First-principles data

YPd2Sn2 (I4/mmm) | HSE06 | density of states within about 0.2 eV of the Fermi level: 0.396 states/eV per atom
TeO3 (P-421c) | rev-vdW-DF2 | volume: 12.4 Å³ per atom [experiment: TeO3 (R-3c): volume 11.35 Å³/atom (diffraction)]
MgGe2 (R-3m) | WC | formation energy: -0.07 eV per atom
ZrTeFI (R3m) | HLE17 | hole mass (harmonic mean over directions): 1.154 m_e
monoclinic AgSbS2 (C2/c), biaxially strained by +2.4% in the (100) plane | r2SCAN | lattice constant a: 12.52 Å | lattice constant b: 4.726 Å | lattice constant c: 13.58 Å | density: 4.916 g/cm³ | mean distance to the nearest neighbour: 2.454 Å | shortest distance from S to its first shell of neighbours: 2.393 Å [experiment: AgSbS2 (C2/c): a = 12.859, c = 13.227 Å (295 K, powder XRD, on the paper's own axes); unstrained AgSbS2 (miargyrite, C2/c): density 5.25 g/cm³]
Sr6TeS4Se (C2/m), pressurized to 1 GPa | HSE06 | theoretical smallest direct gap: 3.298 eV | hole mass (harmonic mean over directions): 0.505 m_e
SrCd5Bi4 (P-3m1), under uniaxial strain of -0.5% in the [11-20] direction | SevenNet-0 (machine-learned potential) (remark: doubtful: the cells may differ in a second way, such as a distortion that only some of them made, so their differences needn't come from the stated change) | volume: 32.6 Å³ per atom
MnRh2S4 (Fd-3m) | HSE06 | theoretical band gap: 1.87 eV
MnTe2 (R-3m), biaxially strained by -2.4% in the (0001) plane | r²SCAN+rVV10 | density of states within about 0.2 eV of the Fermi level: 0.420 states/eV per atom | spin polarisation near the Fermi level: 66.54 % | largest spin moment on one atom: 3.615 μB | energy relative to the unstrained cell: 7.098 meV/atom | mean in-plane stress, positive in tension: -1.696 GPa [experiment: unstrained MnTe2 (cubic, Pa-3): ordered moment 5 μB (for Mn, 4.2 K)]
MgCo2AsP (I4mm) | r2SCAN | theoretical band gap: 0.00 eV
B2PAs (R3m) | PBEsol | hole mass (harmonic mean over directions): 0.252 m_e
corundum-type Mg4Ta2O9 (P-3c1), at 3 GPa | TPSSh | theoretical band gap: 5.38 eV